Mg-Y compound MgY2 [R32, No. 155], neutral Mg-on-Y antisite defect (next to 6 Mg and 6 Y), 24-atom cell by r2SCAN+rVV10 => electronic DOS in a window of about ±0.4 eV centered on the Fermi energy 1.234 states/eV per atom
ZrHfGe2S2 [P4mm, No. 99] by GGA-PBE (remark: doubtful) => electronic DOS in a window of about ±0.4 eV centered on the Fermi energy 0.200 states/eV per atom
NbWSe4 (niobium tungsten selenide) [C2/m, No. 12] by r²SCAN => electronic DOS in a window of about ±0.4 eV centered on the Fermi energy 0.433 states/eV per atom
AlGa2N2As [P3m1, No. 156], Sn substitutional on Al, 1 in 4 by GGA-PBEsol => electronic DOS in a window of about ±0.4 eV centered on the Fermi energy 0.177 states/eV per atom
niobium diselenide (NbSe2), As substitutional on Se in a sheet, under -0.75% of biaxial strain in its plane, 4.17% As by LDA => electronic DOS in a window of about ±0.4 eV centered on the Fermi energy 0.704 states/eV per atom
HfTi2N3 (hafnium titanium nitride) [P-3m1, No. 164] by GGA-PBEsol => electronic DOS in a window of about ±0.4 eV centered on the Fermi energy 0.358 states/eV per atom
NbPt2Al3 [Pmc21], Ga substituting for Pt (11-fold site), 1 in 8 by GGA-PBE => electronic DOS in a window of about ±0.4 eV centered on the Fermi energy 0.465 states/eV per atom
Ta2W2S3Te3Se2 [P3m1, No. 156] by LDA => electronic DOS in a window of about ±0.4 eV centered on the Fermi energy 0.497 states/eV per atom
ThCr2Si2-type Co2LaP2 by vdW-DF-cx => electronic DOS in a window of about ±0.4 eV centered on the Fermi energy 0.789 states/eV per atom, degree of spin polarisation around EF 13.68 %, largest local spin magnetic moment μ_spin 0.361 μB; vs lab value: ordered moment = 0.44 μB (tetragonal ThCr2Si2-type, for Co, neutron powder diffraction)
NbTi3O8 (niobium titanium oxide) [P2/m, No. 10] by LDA (remark: doubtful) => electronic DOS in a window of about ±0.4 eV centered on the Fermi energy 0.321 states/eV per atom
Hf2Ti2NbN5 (hafnium titanium niobium nitride) [Cm, No. 8] by GGA-PBEsol => electronic DOS in a window of about ±0.4 eV centered on the Fermi energy 0.372 states/eV per atom
Nb3ZrSi2C6 [P3m1, No. 156], N substitutional on C (site 5 of 6), 4.17% N by r²SCAN => electronic DOS in a window of about ±0.4 eV centered on the Fermi energy 0.261 states/eV per atom
CsCl-type AlSc, Ta substitutional on Sc, 1 in 16 by GGA-PBEsol => electronic DOS in a window of about ±0.4 eV centered on the Fermi energy 0.561 states/eV per atom
TiWMoHfO8 [Pm, No. 6] by GGA-PBE => electronic DOS in a window of about ±0.4 eV centered on the Fermi energy 0.460 states/eV per atom, degree of spin polarisation around EF 16.30 %, largest local spin magnetic moment μ_spin 1.093 μB
TaSiAs [P4/nmm, No. 129], Mn substitutional on Ta, 1 in 8 by TPSS => electronic DOS in a window of about ±0.4 eV centered on the Fermi energy 0.263 states/eV per atom, degree of spin polarisation around EF 2.29 %, total spin moment ms of the cell 2.463 μB, largest local spin magnetic moment μ_spin 2.613 μB
Mg-Al-In compound Mg2AlIn [P2/m, No. 10], Sn substitutional on Al, 1 in 8 by r2SCAN+rVV10 => electronic DOS in a window of about ±0.4 eV centered on the Fermi energy 0.387 states/eV per atom